DFT results

HfIn2 (Cmmm); DFT-r2SCAN; mean density of states in a window of roughly ±0.2 eV centred on EF 0.340 states/eV per atom
stephanite (Ag5SbS4), phosphorus atom occupying an antimony lattice site, sublattice concentration 1/4; DFT-HSE06; computed largest Eg near the Fermi energy 1.608 eV; computed gap between the highest occupied and lowest unoccupied levels 1.608 eV [measured: undoped Ag5SbS4 (stephanite, Cmc21): band gap = 1.6 eV]
Rb2KRhCl6 (P-3m1), neutral Cl vacancy, 30-atom cell, from the pure elements; DFT-PBEsol; ΔEf 2.46 eV
H4MnO2Br2 (C2/m), neutral manganese self-interstitial, 36 atoms per supercell; PBEsol+DMFT (remark: not the ground state); largest long-lived d-shell local moment in the paramagnetic state 4.853 Bohr magnetons; maximum short-time (τ = 0) d-shell moment 4.867 Bohr magnetons
K2TiWN4 (I-4), neutral titanium-on-tungsten antisite defect, 40 atoms per supercell, pure elements as reference; r2SCAN+D3(BJ)-ATM; ΔEf 2.01 eV
Fe3In (P63/mmc), neutral indium vacancy, 24 atoms per supercell; DFT-r2SCAN; mean density of states in a window of roughly ±0.4 eV centred on EF 0.680 states/eV per atom; spin polarization near the Fermi level -47.79 %; net spin magnetization integrated over the cell 48 Bohr magnetons; max. atomic spin moment ms 2.798 Bohr magnetons
(0 1 0)-oriented LaY2RhPd2Sn3 surface (Amm2), film 6.5 angstroms in thickness; AM05; mean density of states in a window of roughly ±0.2 eV centred on EF 0.646 states/eV per atom
Sr3CoIrO6 (R-3c); DFT-r2SCAN (remark: doubtful: the run may have ended in a false, metastable or unconverged electronic or spin state); mean density of states in a window of roughly ±0.4 eV centred on EF 0.383 states/eV per atom; spin polarization near the Fermi level -84.75 %; max. atomic spin moment ms 2.708 Bohr magnetons [measured: ordered moment = 3.6 μB (for Co, 4 K, neutron powder diffraction)]
InGa4PAs4 (R3m); PET-OMat-S+D3(BJ) (machine-learned potential); frequency of the lowest Γ-point optical mode (negative values denote imaginary frequencies) 33.51 cm⁻¹
AgRh3Ni4Pt (Cm); DFT-HSE06 (remark: doubtful: the cell isn't fully relaxed); mean density of states in a window of roughly ±0.4 eV centred on EF 0.427 states/eV per atom; spin polarization near the Fermi level -42.05 %; max. atomic spin moment ms 1.289 Bohr magnetons; enthalpy of mixing ΔH_mix from the Fmm2 end members AgRh3Pt5 and AgRh3Ni5 -53.99 meV per atom
SrRhSn (P4/nmm), (100) surface, 9.0 Å film; DFT-HSE06; computed VBM–CBM gap 0.00 eV
orthorhombic NiGe (Pnma), (010) surface, 6.9 Å film; DFT-PBEsol; E_vac − EF 4.66 eV
Zr3PtPd2Al3 (P31m); DFT-r2SCAN; lattice parameter a 6.836 Å; unit-cell parameter c 3.943 Å
barium silicide (P6/mmm); MS2; mean density of states in a window of roughly ±0.4 eV centred on EF 0.479 states/eV per atom
(0 1 0)-oriented Sr6S5Se surface (C2/m), film 12.7 angstroms in thickness; DFT-r2SCAN; surface energy γ 0.94 J/m2
Rh4InSe8 (I-4m2), tellurium atom occupying a selenium lattice site (4-fold site), sublattice concentration 1/16; DFT-r2SCAN; mean density of states in a window of roughly ±0.4 eV centred on EF 0.467 states/eV per atom
Y2Cu7Al (P-4m2); DFT-PBEsol; mean density of states in a window of roughly ±0.4 eV centred on EF 0.520 states/eV per atom
Au2Zn3Sn2 (P63/mmc), copper atom occupying a gold lattice site (11-fold site), sublattice concentration 1/12; r2SCAN+SOC (remark: doubtful: it includes the strain energy of another functional's geometry); energy of substitution 0.46 eV
La5GaTe8 (I-4), strontium atom occupying a lanthanum lattice site (site 2 of 2), sublattice concentration 1/10; DFT-r2SCAN; lattice parameter a 9.712 Å; unit-cell parameter c 9.819 Å; ⟨dNN⟩ (dopant site, 8-fold coordination) 3.441 Å; atomic volume change ΔΩ/Ω0 0.778 %
Heusler MnCo2Si (Fm-3m), Ge substituting for Si, 1 in 8; PET-OMat-S (machine-learned potential); energy of substitution 0.79 eV
(11-20)-oriented Pt2PdNi3 surface (P3m1), film 6.7 angstroms in thickness; DFT-PBEsol; surface energy γ 2.25 J/m2
NiAl8 (I4/mmm), neutral Al vacancy (next to 10 Al and 2 Ni), 27-atom cell, Ni-rich; DFT-HSE06 (remark: doubtful: it includes the strain energy of another functional's geometry); ΔEf 0.48 eV
Mg3LaY2Ag3 (Amm2); LAK (remark: doubtful: it includes the strain energy of another functional's geometry); ΔEf -0.19 eV per atom
(10-10)-oriented Mo2CoNi2Si4 surface (P-3m1), film 6.5 angstroms in thickness; DFT-r2SCAN; mean density of states in a window of roughly ±0.2 eV centred on EF 0.573 states/eV per atom